Within r2SCAN, from the Fermi surface, Hf2TiSb (I-4) is found to have a ⟨ħω_p⟩ of 1.38 eV. Bi2BrF7 (Imm2) was studied in r2SCAN+rVV10, where its crystal density equals 6.99 g/cm^3, its energy above the convex hull of competing phases equals 103 meV atom⁻¹ and its atomisation energy per atom equals 3.44 eV atom⁻¹. Li3Sb (Fm-3m) was studied in r²SCAN (remark: without LO-TO splitting), where its maximum zone-center phonon frequency (no LO-TO splitting) equals 337 cm-1. Within r2SCAN+rVV10, Zn3P2F2 (P2) is found to have a formation energy from the elements of -1.22 eV atom⁻¹. Within r2SCAN+rVV10, Sr3Ge3H2 (C2/m) is found to have a crystal density of 4.22 g/cm^3, an energy above the convex hull of competing phases of 13 meV atom⁻¹, an atomisation energy per atom of 3.49 eV atom⁻¹ and a density of states at the Fermi energy of 0.09 per eV per atom. Within HSE, Ge4As2Te7 (R-3m) is found to have a calculated minimum direct band gap of 0.43 eV. Within r²SCAN, Na2ThSb2 (P-3m1) is found to have a V/N of 31.8 Å³/atom. Ba3Tm2UO9 (C2/c) was studied in r²SCAN, where its V/N equals 16.0 Å³/atom. Within HSE, ordered GeI1.5Cl0.5 (P3m1) is found to have a calculated minimum direct band gap of 2.55 eV. Re2Al (I4/mmm) was studied in r²SCAN, where its rms group velocity of electrons at the Fermi energy equals 5.27 10⁵ m/s and its plasma energy ratio max(ħω_p)/min(ħω_p) equals 1.16. Within G0W0@r2SCAN, ordered Ba0.5Ca0.5S (R-3m) (start: r²SCAN) is found to have a lowest direct QP gap from one-shot GW starting from r2SCAN of 4.37 eV and an Eg,dir − Eg (G0W0 on r2SCAN) of 0.50 eV. NaCa3NbN4 (P-1) was studied in r2SCANh, where its V/N equals 16.2 Å³/atom. Within r2SCAN+rVV10, In3AsSe3 (P3m1) is found to have a V/N of 28.1 Å³/atom. Ta2SeS3 (P-3m1) was studied in r²SCAN, where its solar absorption efficiency of a flat surface equals 55 % and its visible light transmittance of a film 200 nm thick equals 0.0 %. NaBaSb (P-62m) was studied in r2SCAN+rVV10 with independent particles and G0W0's gap, where absorption reaches 1 per μm, where its absorption onset (α = 1 μm⁻¹) equals 1.76 eV. Within r2SCAN+rVV10, Ba2YPaO6 (R-3) is found to have a V/N of 16.6 Å³/atom. Within r2SCAN+rVV10, InGaS3 (R3m) is found to have a hole effective mass in the heaviest direction of 18.73 mₑ, a vertical energy spacing from the valence band edge to the next band below of 0.21 eV, a minimum CB to CB+1 separation ΔE_min around the CBM of 2.11 eV, a minimum splitting between the top two valence bands near the VBM of 0.00 eV, a splitting between the spin-up and spin-down conduction band minima of 0.00 eV and an energy separation between the VBM and the opposite-spin valence band edge of 0.00 eV. Within Boltzmann equation in r2SCAN, Na4MgCr3O12 (I-4) (temperature: 300) is found to have an average lattice thermal conductivity at 300 K (r2SCAN) of 0.89 W/m-K, a κ_lat along the lowest-conductivity axis (T = 300 K, BTE, r²SCAN) of 0.64 W/m-K, a κph anisotropy ratio (max/min, 300 K, r2SCAN-BTE) of 1.57, a mean fractional phonon linewidth at T = 300 K from r²SCAN Boltzmann transport calculations of 7.6 % and a wave-like tunneling fraction of the lattice thermal conductivity at 300 K from the Boltzmann transport equation with r2SCAN of 69 %. Within r²SCAN, Li2ZrTeO6 (R3) (remark: without LO-TO splitting) is found to have a maximum zone-center phonon frequency (no LO-TO splitting) of 810 cm-1. Within r²SCAN, sodium bismuth sulfide (R-3m) is found to have a V/N of 23.9 Å³/atom. Within GGA-PBE, Li3PtSi (R3m) is found to have a crystal density of 5.83 g/cm^3, an energy above the convex hull of competing phases of -54 meV atom⁻¹, an atomisation energy per atom of 3.59 eV atom⁻¹ and a density of states at the Fermi energy of 0.17 per eV per atom. Na4CaBi2 (R3m) was studied in r2SCAN+rVV10, where its crystal density equals 4.32 g/cm^3 and its atomisation energy per atom equals 2.32 eV atom⁻¹. Within DD-r2SCANH with spin-orbit coupling, NaLiY2O4 (C2) is found to have a calculated band gap of 7.37 eV. Within r²SCAN, Pt5Hg4 (I4/mmm) is found to have a formation energy from the elements of 0.03 eV atom⁻¹. Within HSE06+D3, KGeAs (R3m) is found to have a calculated minimum direct band gap of 1.38 eV and a crystal density of 4.01 g/cm^3. Within r²SCAN, SrZn4Al (Cmmm) is found to have a formation energy from the elements of -0.25 eV atom⁻¹. NaZnAs (P4/nmm) was studied in r²SCAN, where its crystal density equals 4.48 g/cm^3, its energy above the convex hull of competing phases equals -94 meV atom⁻¹ and its atomisation energy per atom equals 2.35 eV atom⁻¹. NaY(PO4)F (C2/m) was studied in HSE, where its calculated minimum direct band gap equals 7.59 eV. tetragonal Ni12P5 was studied in r²SCAN, where its V/N equals 10.8 Å³/atom. Experiment gives it a volume of 11.15 Å³/atom (diffraction). Within r²SCAN, CaSiH (Cmcm) is found to have a formation energy from the elements of -0.48 eV atom⁻¹. Within r2SCAN, of the electrons alone, at long wavelengths, TaNbB2O8 (I-4m2) is found to have a refractive index (RI) of 2.262 and a birefringence of 0.005. Within HSE, Na3CuO2 (Ibam) is found to have a calculated band gap of 2.53 eV.